DFT results

Hf4S3Se3Te2 (P1) by HSE06+D3(BJ) -> density of states within about 0.4 eV of the Fermi level 0.112 states/eV per atom
Na2LiSc6Nb3N12 (Fmm2) by DFT-PBEsol (remark: doubtful) -> hole mass (harmonic mean over directions) 1.435 m_e
FeCo3Si4 (R3), neutral silicon-on-iron antisite (Si_Fe), 32-atom host supercell, chemical potentials taken from the elemental phases by r2SCAN+rVV10 (remark: doubtful: it includes the strain energy of another functional's geometry) -> defect formation energy 2.4 eV
ordered HfTe1.5Se1.5 (Pm) by rVV10 -> calculated band gap 0.0 eV
Ca3Mg2In3 (Immm), (010) surface, 9.8 Å film by DFT (LDA) -> work function 2.6 eV
Cd2HgSe3 (R3), Au substituting for Cd (site 1 of 2), 1 in 8 by DFT-PBEsol (remark: doubtful) -> net spin moment of the cell 0.490 μB, largest spin moment on one atom 0.089 μB
In5GaSb6(100) surface (C2), 20.5-Å-thick slab by r2SCAN+D4 -> calculated band gap 0.6 eV
HfTiNbSn(110) surface (P4mm), 9.9-Å-thick slab by DFT-PBEsol -> calculated band gap 0.0 eV
LiAlO2 (lithium aluminate) (I4_1/amd), mercury substituting for aluminum (Hg_Al), 1 out of 10 by DFT-HSE06 -> substitution energy 10.8 eV
Cs2Cd2OSe2(010) surface (C2/m), 4.3-Å-thick slab by DFT-HSE06 -> surface energy 0.3 J/m2
Ca5MgGa2 (Fmmm) by DFT-r2SCAN -> density of states within about 0.4 eV of the Fermi level 0.828 states/eV per atom
ScPt2Zn (P6_3/mmc), neutral scandium interstitial (Sc_i), 32 atoms/cell by DFT-PBEsol -> density of states within about 0.4 eV of the Fermi level 0.411 states/eV per atom
Bi2Se2Te (R3m) by rVV10 -> volume 32 Å³/atom; vs experiment: Bi2Se2Te (R-3m): volume = 29.43 Å³/atom (diffraction)
Ni2GeO4 (nickel germanate) (Fd-3m), palladium substituting for nickel (Pd_Ni), 1 out of 8 by DFT-r2SCAN (remark: doubtful) -> calculated widest gap near the Fermi level 0.865 eV, calculated gap between filled and empty levels 0.865 eV
ZrTi2SnSe8, neutral vacancy on the titanium sublattice (V_Ti) in a sheet, 24 atoms/cell by DFT-HSE06 -> ionization energy 6.3 eV
CdHg2SSe2 (Cmc21), (100) surface, 6.4 Å film by vdW-DF2 (remark: doubtful: it includes the strain energy of another functional's geometry) -> surface energy 0.2 J/m2
TaW4Mo (P-3m1) by DFT-PBEsol -> lowest optical phonon at the zone centre (negative if imaginary) 152.3 cm⁻¹
Pd2Bi (P-62m) by BEEF-vdW (remark: doubtful: it includes the strain energy of another functional's geometry) -> energy of formation -0.2 eV/atom
YPt2Ge (P6_3/mmc), palladium substituting for platinum (Pd_Pt), 1 out of 16 by HSEsol -> density of states within about 0.4 eV of the Fermi level 0.280 states/eV per atom
LiSrBi (P4/nmm), zinc substituting for lithium (Zn_Li), 1 out of 8 by rev-vdW-DF2 (remark: doubtful: it includes the strain energy of another functional's geometry) -> substitution energy 1.2 eV
CaZrP2 (R3m) by DFT-PBEsol -> energy of formation -1.2 eV/atom
CaMn2As2 (P-3m1) by HISS -> calculated widest gap near the Fermi level 1.511 eV, calculated gap between filled and empty levels 1.511 eV, largest spin moment on one atom 4.548 μB
Ba3Cr2S6 (R-3c), Sb substituting for S, 1 in 24 by MACE-MPA-0 (machine-learned potential) (remark: not the ground state) -> substitution energy 2.6 eV
KH3Cu2P2O8F2 (C2/m), neutral vacancy on the oxygen sublattice (V_O) (site 3 of 3), 36 atoms/cell by MS-B86bl -> net spin moment of the cell 4 μB, largest spin moment on one atom 0.738 μB
La2RuPt3P4 (P-4m2), neutral vacancy on the lanthanum sublattice (V_La), 30-atom host supercell, chemical potentials taken from the elemental phases by OFR2 (remark: doubtful: it includes the strain energy of another functional's geometry) -> defect formation energy 4.7 eV
Sc2Au4ZnGa(11-20) surface (R-3m), 9.2-Å-thick slab by DFT-PBEsol -> work function 4.3 eV
TaPd3(100) surface (Pmmn), 11.3-Å-thick slab by DFT-HSE06 -> work function 4.7 eV
ordered Ta0.6Nb0.4N (P-6m2), neutral vacancy on the niobium sublattice (V_Nb), 40-atom host supercell, chemical potentials taken from the elemental phases by r2SCAN+SOC -> defect formation energy 4.0 eV
AgAsO3 (R-3) by DFT-PBEsol -> calculated widest gap near the Fermi level 0.338 eV, calculated gap between filled and empty levels 0.338 eV
CoPdP(100) surface (P4/nmm), 3.6-Å-thick slab by DFT-r2SCAN -> mean distance to the nearest neighbour 2.226 Å, distance between the film's outermost nuclei 1.740 Å, shortest distance between two atoms 2.152 Å
TiVInC (P-3m1), Zn substituting for In, 1 in 8 by r2SCAN+rVV10 -> substitution energy 0.2 eV
MgHf3Pd4 (P4/mmm), neutral nitrogen at an interstitial site (N_i), 32-atom host supercell, chemical potentials taken from the elemental phases by DFT-r2SCAN (remark: doubtful) -> defect formation energy -1.9 eV